compound, symmetry, system, functional, remark, result, experimental value
ilmenite-type MgMnO3, -, -, r2SCAN+rVV10, -, largest atomic moment 2.49 μB; magnetisation 0.00 T; lead of parallel spins over the best other order -2 meV per magnetic atom, "ordered moment = 2.527 μB (for Mn, 3 K, powder neutron diffraction)"
Cs2Co2O5, "Cmce, No. 64", -, r2SCAN, -, magnetic moment 0.00 μB per atom, -
LiCoAlO4, C2/c, -, r2SCAN+U, -, formation energy -2.15 eV per atom, -
GdU4N5, "P21/m, No. 11", -, r2SCAN, -, shear modulus 94 GPa; Young's modulus 239 GPa, -
Li5Ga2Al3O10, "C2/m, No. 12", -, HSE06, -, calculated band gap 7.08 eV, -
Y6NiAl2, "Immm, No. 71", -, r2SCAN, -, formation energy -0.31 eV per atom, -
LuRuCdH6, "R3m, No. 160", -, PBEsol, -, density of H s states at the Fermi level 0.042 per eV per atom of any kind, -
Tl3PS6, "P1, No. 1", -, r2SCAN, -, volume 30.1 Å³ per atom, -
Sr2MnFeO4, "I-42m, No. 121", -, r2SCAN+U+rVV10, -, calculated band gap 0.67 eV, -
Cs2HgO2, "I4/mmm, No. 139", -, HSE06, -, calculated band gap 3.44 eV, -
K6Si2OS6, "P21/c, No. 14", -, r2SCAN+rVV10, -, magnetic moment 0.00 μB per atom, -
Hg3CrO6, P-1, -, "PBEsol, on the structure from r2SCAN+rVV10", -, electronic permittivity in PBEsol 6.04, -
orthorhombic Cs2MoO4, -, -, HSE06, -, formation energy -2.12 eV per atom, "formation enthalpy = -1510 kJ/mol, or -2.24 eV/atom (298 K, thermochemical tables)"
CoO(OH), "Pmn21, No. 31", -, HSE06, -, calculated least direct gap 3.77 eV, -
LiSr2In, Fm-3m, -, r2SCAN, -, density 3.57 g/cm³; energy above competing phases 10 meV/atom; cohesive energy 2.22 eV/atom; states at Fermi level 0.58 per eV per atom, -
TiTa4C5, "I4/m, No. 87", -, r2SCAN+rVV10, -, magnetic moment 0.00 μB per atom, -
KVMo2O8, "P-3m1, No. 164", -, r2SCAN+rVV10, the magnetic order is undecided, magnetic moment 0.00 μB per atom, -
CeCo2Ge2, "I4/mmm, No. 139", -, PBE, -, magnetic moment 0.08 μB per atom, -
V5C4P, "P-6m2, No. 187", -, PBE, -, magnetic moment 0.00 μB per atom, -
SmMnCoSi2, "I-4m2, No. 119", "double counting: fixed, kelvin: 600", "PBEsol+DMFT at 600 K with a fixed double counting, paramagnetic", 4f levels left out; 4f moments left out, "paramagnet's gap by DMFT 0.0 eV; mass enhancement by DMFT 2.6; electronic heat capacity coefficient γ by DMFT, per formula unit 39.0 mJ/(mol K²); paramagnet's largest lasting local moment along one axis by DMFT 1.6 μB; largest instantaneous local moment along one axis by DMFT 2.41 μB", -
Mo2NH, "Imma, No. 74", -, r2SCAN, -, density 9.10 g/cm³; energy above competing phases 66 meV/atom; cohesive energy 4.81 eV/atom; states at Fermi level 0.41 per eV per atom, -
wolframite InTaO4, P2/c, -, HSE06, -, volume 12.1 Å³ per atom, volume = 11.98 Å³/atom (diffraction)
Li3MgNi4O8, "P2/m, No. 10", -, r2SCAN, -, volume 8.6 Å³ per atom, -
ScVRe, "Imma, No. 74", NSP calculation, r2SCAN, -, shear modulus 49 GPa; Young's modulus 134 GPa, -